Calculated properties

tetragonal GaZn3Ba (I4mm), (100) slab, film thickness 9.0 Å
functional: GGA-PBEsol
E_surf: 0.82 J/m²

ilmenite-type zinc tin trioxide (R-3), In_{Zn}, 1 out of 8
functional: r2SCAN meta-GGA
lattice parameter a: 5.352 Å
c lattice constant: 14.20 Å
⟨dNN⟩ (dopant site, 6-fold coordination): 2.194 Å
relative change in mean atomic volume: 2.380 %

BaAuSn3 (I4mm)
functional: r2SCAN+SOC
calculated electronic band gap: 0.00 eV

tetragonal NiCo2Ru (P4/mmm)
functional: SevenNet-l3i5 (machine-learned potential)
C44: 157.9 GPa
Poisson's ratio (Hill): 0.322

tetragonal NiLaGe3 (I4mm), (100) slab, film thickness 6.6 Å
functional: HSE06 hybrid DFT
calculated electronic band gap: 0.00 eV

orthorhombic Mo2TaTi (Cmcm), (010) slab, film thickness 8.9 Å
functional: GGA-PBEsol
mean density of states in a window of roughly ±0.2 eV centred on EF: 1.058 states/eV per atom

Mg2CuAs2O8 (P-1), (001) surface, 12.4 Å film
functional: HSE06 hybrid DFT
net spin moment: 0.08 μB/atom

cubic SnNiCoZr (F-43m), (110) slab, film thickness 6.6 Å
functional: r2SCAN meta-GGA
mean density of states in a window of roughly ±0.2 eV centred on EF: 0.776 states/eV per atom

3R-silver indium oxide, Ta_{In}, 1 out of 7
functional: HISS
calculated widest DOS gap near the Fermi level EF: 2.182 eV
calculated energy gap between occupied and unoccupied states: 0.000 eV
measured: undoped AgInO2 (3-layer polytype, R-3m): band gap = 2.05 eV (powder, diffuse reflectance)

orthorhombic MnCa3N4 (Pmn21), Na_{Ca} (site 1 of 2), 1 out of 12
functional: HSE06 hybrid DFT
mean density of states in a window of roughly ±0.4 eV centred on EF: 0.003 states/eV per atom
total magnetization of the cell: 3 μ_B
largest local magnetic moment (spin contribution): 0.988 μ_B

rhombohedral La8SbP3Te4 (R-3m), neutral V_{La} (next to 2 P, 1 Sb and 3 Te), 32 atoms/cell
functional: GGA-PBEsol
mean density of states in a window of roughly ±0.4 eV centred on EF: 0.364 states/eV per atom

Ge5Si7 (P2)
functional: GAM
calculated widest DOS gap near the Fermi level EF: 0.845 eV
calculated energy gap between occupied and unoccupied states: 0.845 eV

trigonal Pt3S2Se2Te2 (P3m1)
functional: HSE06+D3(BJ)
mean density of states in a window of roughly ±0.4 eV centred on EF: 0.253 states/eV per atom

tetragonal InLa2Ca (P4/mmm), neutral La_{In}, 32 atoms/cell
functional: WC
mean density of states in a window of roughly ±0.4 eV centred on EF: 1.232 states/eV per atom

tetragonal Cu3Ni (P4/mmm), (110) slab, film thickness 8.8 Å
functional: HISS
calculated electronic band gap: 0.00 eV
measured: bulk Cu0.75Ni0.25 (alloy, Fm-3m): band gap = 0 eV (metallic, no gap)

monoclinic Bi3Ca2 (C2/m), (010) slab, film thickness 9.0 Å
functional: r2SCAN meta-GGA
calculated electronic band gap: 0.00 eV

rhombohedral Zn3Cd4S4Se3 (R3m), neutral V_{Cd} (site 1 of 4), 42 atoms/cell
functional: r2SCAN meta-GGA
remark: doubtful: the moment doesn't fit the electron count, so bands are partly filled on this k-mesh
calculated widest DOS gap near the Fermi level EF: 1.179 eV
calculated energy gap between occupied and unoccupied states: 0.000 eV

rhombohedral Ga4ZnMgO8 (R3m), neutral V_{Ga} (6-fold site), relative to the pure elements, supercell of 56 atoms
functional: HSE06 hybrid DFT
remark: doubtful: it includes the strain energy of another functional's geometry
formation energy: 10.13 eV

rhombohedral Sn3HfS7Se (R3m), Sb_{Sn}, 1 out of 12
functional: r2SCAN+D3(BJ)
substitution energy E_sub: 0.95 eV

cubic ZnPtRhSc (F-43m), neutral V_{Pt}, 32 atoms/cell
functional: GGA-PBEsol
remark: doubtful
mean density of states in a window of roughly ±0.4 eV centred on EF: 0.409 states/eV per atom

tetragonal NbCs2SeCl5 (I4mm), Te_{Se}, 1 out of 4
functional: r2SCAN meta-GGA
lattice parameter a: 7.474 Å
c lattice constant: 10.49 Å
mean dopant–nearest-neighbour distance: 2.557 Å
relative change in mean atomic volume: 1.367 %

tetragonal AuPt9Rh2 (P4/mmm), Co_{Rh}, 1 out of 4
functional: MACE-MPA-0 (machine-learned potential)
substitution energy E_sub: -0.23 eV

hexagonal Mo6ZrP4 (P-6m2)
functional: SevenNet-l3i5 (machine-learned potential)
atomic volume: 15.1 Å³/atom

tetragonal BZrN2Cl (I-4m2)
functional: GGA-PBEsol
enthalpy of formation: -1.24 eV/atom

tetragonal PtRh6Fe (P4/mmm), Os_{Fe}, 1 out of 4
functional: r2SCAN meta-GGA
mean density of states in a window of roughly ±0.4 eV centred on EF: 1.177 states/eV per atom
spin polarization around the Fermi energy: 1.64 %
total magnetization of the cell: 3.867 μ_B
largest local magnetic moment (spin contribution): 3.407 μ_B

L12 Ni3Sn (Pm-3m)
functional: r2SCAN+rVV10
mean density of states in a window of roughly ±0.4 eV centred on EF: 0.749 states/eV per atom

Hf3TiBi2P2 (P3m1), (11-20) surface, 9.4 Å film
functional: GAM
mean density of states in a window of roughly ±0.2 eV centred on EF: 0.531 states/eV per atom

trigonal InSiS3 (P-31m), Sb_{Si}, 1 out of 6
functional: r2SCAN+D3(BJ)
total magnetization of the cell: 0.991 μ_B
largest local magnetic moment (spin contribution): 0.150 μ_B

UAsSb (P4/nmm), neutral Sb-on-As antisite, 24-atom cell, from the pure elements
functional: GGA-PBEsol
formation energy: 1.10 eV

monoclinic Sn2Ge5Se2Te5 (Cm), neutral V_{Ge} (site 1 of 5), 42 atoms/cell
functional: HSE06 hybrid DFT
calculated widest DOS gap near the Fermi level EF: 0.769 eV
calculated energy gap between occupied and unoccupied states: 0.000 eV

Ag3BiTe4 (Pmn21), (010) surface, 15.5 Å film
functional: HSE06 hybrid DFT
work function: 5.22 eV

rhombohedral Hf3C2 (R-3m), (11-20) slab, film thickness 9.8 Å
functional: r2SCAN meta-GGA
E_surf: 3.00 J/m²